Calculated properties

r2SCAN meta-GGA predicts that AuSnSr in #62 has a volume of 26 Å³/atom. When AuSnSr (Pnma) is measured, the volume is 25.91 Å³/atom (diffraction). r2SCAN+rVV10 predicts that Ba3S2 in #166 has a volume of 40 Å³/atom.